{"compound": "Ca3Ge2P4", "space_group": "P21/c", "method": "r2SCAN", "lattice thermal conductivity along a at 300 K by the Boltzmann equation in r2SCAN [W/(m K)]": 4.40, "lattice thermal conductivity along b at 300 K by the Boltzmann equation in r2SCAN [W/(m K)]": 3.99, "lattice thermal conductivity along c at 300 K by the Boltzmann equation in r2SCAN [W/(m K)]": 5.54, "free path beyond which half of the heat is carried at 300 K by the Boltzmann equation in r2SCAN [nm]": 54.5, "mean lattice thermal conductivity with one isotope of each element at 300 K by the Boltzmann equation in r2SCAN [W/(m K)]": 4.66, "share of the heat-carrying phonons' scattering that is by four-phonon collisions at 300 K by the Boltzmann equation in r2SCAN [%]": 3.6}
{"compound": "rhombohedral Sc2VRe3", "space_group": "R-3m", "method": "r2SCAN", "energy of formation [eV per atom]": -0.35}
{"compound": "orthorhombic ZnPt3O6", "space_group": "Cmmm", "method": "HSE06", "calculated band gap [eV]": 1.25}
{"compound": "trirutile ZnTa2O6", "system": "(110) surface", "method": "r2SCAN", "surface energy [J/m²]": 0.94}
{"compound": "Cu2ZnGeTe2S2", "space_group": "C2", "system": "(100) surface", "method": "r2SCAN", "remark": "may be polar", "surface energy [J/m²]": 0.73}
{"compound": "orthorhombic Ta2NiB2", "space_group": "Immm", "method": "r2SCAN", "calculated band gap [eV]": 0.00}
{"compound": "cubic La3Au3Bi4", "space_group": "I-43d", "method": "HSE06", "highest vibration at Γ, without the longitudinal shift, in HSE06 [cm⁻¹]": 132, "strength of the strongest infrared line in HSE06 [km/mol per formula unit]": 723, "strength per volume of all the infrared lines in HSE06 [km/mol per Å³]": 3.37, "share of the strongest infrared line in the strength of all, in HSE06 [%]": 77, "frequency of the strongest infrared line in HSE06 [cm⁻¹]": 111}
{"compound": "orthorhombic Mg4Se3S", "space_group": "Pmm2", "method": "r2SCAN", "electronic permittivity by r2SCAN": 4.14}
{"compound": "rhombohedral Sr3CdO4", "space_group": "R-3c", "system": "(0001) surface", "method": "r2SCAN", "remark": "perhaps lowered by a distortion", "surface energy [J/m²]": 0.71}
{"compound": "trigonal CaZn2As2", "space_group": "P-3m1", "method": "r2SCAN+rVV10", "volume [Å³ per atom]": 20.5, "expt.": "volume = 21.03 Å³/atom (diffraction)"}
{"compound": "cubic Mg3NiO4", "space_group": "Pm-3m", "method": "r2SCAN+U", "mean linear thermal expansion at 300 K in the full quasi-harmonic approximation by r2SCAN+U [10⁻⁶/K]": 10.8, "share of the positive part of the expansion at 300 K that modes with a negative Grüneisen parameter cancel, by r2SCAN+U [%]": 0.00}
{"compound": "triclinic Tl2SiSe3", "space_group": "P-1", "method": "r2SCAN+rVV10", "calculated band gap [eV]": 1.73, "expt.": "Tl2SiSe3 (phase not stated): band gap = 2.1 eV"}